When 4H-MnSrO₃ (space group No. 194) is calculated with LAK (remark: not the ground state), the largest atomic spin magnetic moment is 2.824 μ_B. When MnSrO3 (Pm-3m) is measured, the ordered moment is 2.6 μB (for Mn, 77 K, neutron diffraction).
We ran DFT (PBEsol) on rhombohedral perovskite CrLaO₃ (uniaxial strain ε = +1.5% along [0001]) and found that its largest atomic spin magnetic moment is 2.534 μ_B, its strain energy is 1.686 meV atom⁻¹ and its σ (uniaxial, tension positive) is 3.326 GPa. Experimentally, unstrained CrLaO3 (orthorhombic perovskite, Pnma) has an ordered moment of 2.5 μB (for Cr, neutron diffraction).
We ran r2SCAN meta-GGA on VK₂O₃ (space group No. 63) and found that its largest atomic spin magnetic moment is 1.030 μ_B.
We ran r2SCAN+rVV10 on CrTiN₂ (space group No. 187) (at 4 GPa) (remark: doubtful: differences from other cells or methods may come from unequal k-meshes, smearings or other settings) and found that its largest atomic spin magnetic moment is 1.414 μ_B.